Calculated properties

We ran GGA-PBEsol on orthorhombic Y₂Ni₄ZnGe₃ in No. 21 and found that its density of states within about 0.4 eV of the Fermi energy is 0.667 states/eV per atom.
When Ga at the Sn position (Ga_Sn) in tetragonal Cs₂SnCl₂At₂ in No. 139 (substituted fraction x = 1/5) is calculated with r²SCAN (remark: doubtful), the net μ_spin per cell is 0.500 Bohr magnetons and the largest on-site spin moment is 0.144 Bohr magnetons.
We ran BLYP on Cd substituting for Mg in half-Heusler MgNiSb in F-43m (1 in 8) (remark: doubtful: it includes the strain energy of another functional's geometry) and found that its energy of substitution is 1.04 eV.
We ran r²SCAN on Zn at the In position (Zn_In) in tetragonal Mg₂Ag₂In in No. 127 (substituted fraction x = 1/6) and found that its lattice parameter a is 7.520 Å, its lattice parameter c is 3.458 Å, its avg. dopant–NN distance (14 neighbors) is 3.184 Å and its volume change per atom is -1.063 %.
When the (100) orthorhombic GaO surface in No. 71 (slab thickness = 9.8 Å) is calculated with OFR2, the theoretical band-gap energy is 0.84 eV.
We ran r²SCAN on a neutral N-on-Cl antisite defect (N_Cl) in cubic CuH₃NCl in No. 199 (simulation box of 48 atoms) and found that its theoretical largest spacing between adjacent energy levels near the Fermi level is 1.168 eV and its theoretical E_LUMO − E_HOMO is 1.052 eV.
When a neutral Si-on-Ge antisite in GeSi3 in Pmmn (32-atom cell) is calculated with DSH, the theoretical largest spacing between adjacent energy levels near the Fermi level is 1.124 eV and the theoretical E_LUMO − E_HOMO is 1.124 eV.
We ran r²SCAN on the (101) tetragonal Co₂Al₃ surface in No. 139 (slab thickness = 8.6 Å) and found that its density of states within about 0.2 eV of the Fermi energy is 0.239 states/eV per atom, its electron spin polarization in an energy window around E_F is 61.50 % and its largest on-site spin moment is 1.573 Bohr magnetons.
We ran HSE12s on orthorhombic SrPdGa₄ in No. 63 and found that its theoretical band-gap energy is 0.00 eV.
When TiV2N in P4/nmm is calculated with r²SCAN, the mean atomic volume is 11.7 A^3/atom.
We ran r²SCAN on the (100) tetragonal ZrFe₄Si₂ surface in No. 136 (slab thickness = 6.8 Å) and found that its density of states within about 0.2 eV of the Fermi energy is 0.483 states/eV per atom, its electron spin polarization in an energy window around E_F is -26.58 % and its largest on-site spin moment is 3.007 Bohr magnetons.
We ran r²SCAN on a neutral vacant Y site (Va_Y) (site 1 of 2) in trigonal Y₂Cu₂GeSn in No. 156 (simulation box of 24 atoms) and found that its density of states within about 0.4 eV of the Fermi energy is 0.352 states/eV per atom.
We ran HSE06@PBE on a 2D sheet of monoclinic InGaSSe in No. 8 (1-layer-thick film) and found that its theoretical lowest direct bandgap is 3.071 eV.
We ran MGGAC on a neutral vacant Se site (Va_Se) (next to 3 Ti) in trigonal TiMo₃Se₂Te₆ in No. 156 (simulation box of 36 atoms) (remark: doubtful: a reported test of magnetic order or of stability may not show what is said of it) and found that its density of states within about 0.4 eV of the Fermi energy is 0.169 states/eV per atom.
When orthorhombic FeSO₄ in No. 31 is calculated with SevenNet-l3i5 (machine-learned potential) (remark: not the ground state), the mean atomic volume is 11.7 A^3/atom. Experimentally, FeSO4 (Pnma) has a volume of 11.81 Å³/atom (293 K, diffraction).
We ran HSE on the (11-20) rhombohedral KN₃ surface in No. 166 (slab thickness = 4.1 Å) and found that its theoretical band-gap energy is 5.05 eV.
We ran r²SCAN on the (010) orthorhombic CaPtSi surface in No. 62 (slab thickness = 6.5 Å) and found that its surface energy is 1.10 J m⁻².
We ran r²SCAN on orthorhombic Ag₂Ga₃Sn₃ in No. 21 (remark: doubtful: the k-mesh, or the interpolation on it, may be too coarse) and found that its lattice parameter a is 6.248 Å, its b-axis lattice constant is 8.391 Å and its lattice parameter c is 6.514 Å.
When rhombohedral CdGaAsS in No. 160 is calculated with GGA-PBEsol (remark: without LO-TO splitting), the highest Γ-point phonon frequency is 309 cm^-1.
When CaPd2PAs in I4mm is calculated with r²SCAN, the density of states within about 0.4 eV of the Fermi energy is 0.386 states/eV per atom.
We ran mBEEF on a neutral N-on-B antisite defect (N_B) in monoclinic Ga₃BN₂As₂ in No. 8 (simulation box of 32 atoms) and found that its density of states within about 0.4 eV of the Fermi energy is 0.090 states/eV per atom.
When a neutral vacant Ba site (Va_Ba) (next to 2 Rh) in orthorhombic Ba₅RhAu₂ in No. 55 (simulation box of 32 atoms) is calculated with r²SCAN, the density of states within about 0.4 eV of the Fermi energy is 0.673 states/eV per atom.
When Ti5NbAl6 in Immm is calculated with GGA-PBEsol, the density of states within about 0.4 eV of the Fermi energy is 0.807 states/eV per atom, the G_VRH is 71.94 GPa, the aggregate Young's modulus Y (VRH) is 181.4 GPa, the ν (Hill average) is 0.261, the longitudinal acoustic velocity (polycrystalline average) is 7.177 km/s and the polycrystalline transverse sound velocity is 4.084 km/s.
When the (110) orthorhombic V₂Ru₂Ga surface in No. 63 (slab thickness = 8.9 Å) is calculated with LDA (remark: doubtful: it includes the strain energy of another functional's geometry), the surface energy is 3.26 J m⁻².
When orthorhombic BaCo₂S₃ in No. 63 is calculated with PBEsol+DMFT, the max. long-lived d moment (PM state) is 0.839 Bohr magnetons and the largest instantaneous d-shell magnetic moment is 1.671 Bohr magnetons.
We ran r²SCAN on the (110) tetragonal Pd₄Cu surface in No. 139 (slab thickness = 3.9 Å) and found that its surface energy is 1.78 J m⁻².
When monoclinic ZrNbI₆ in No. 12 is calculated with HSE06+D3(BJ), the theoretical band-gap energy is 0.00 eV.
When tetragonal Hf₄ZrN₄ in No. 87 is calculated with r2SCAN+SOC, the density of states within about 0.4 eV of the Fermi energy is 0.364 states/eV per atom.
We ran r²SCAN on monoclinic NaAuPbSe₂ in No. 13 and found that its mean atomic volume is 27.6 A^3/atom.
We ran SevenNet-l3i5+D3(BJ) (machine-learned potential) on triclinic SnGeSe₂S₂ in No. 1 and found that its G_VRH is 8.30 GPa, its aggregate Young's modulus Y (VRH) is 20.63 GPa, its maximum zone-centre phonon frequency ω_max of the modelled cell is 381.1 cm^-1, its ΔH_mix relative to GeSeS (Pc) and SnSeS (Pc) is 0.170 meV per atom and its ν (Hill average) is 0.242.
We ran r²SCAN on the (110) cubic HfNH surface in No. 216 (slab thickness = 10.4 Å) and found that its ionization potential is 4.66 eV.
We ran GGA-PBEsol on triclinic Cu₅SbAs₂Se₈ in No. 1 (dopants far apart) and found that its density of states within about 0.4 eV of the Fermi energy is 0.443 states/eV per atom and its defect–defect interaction energy (negative if attractive) is -0.758 eV.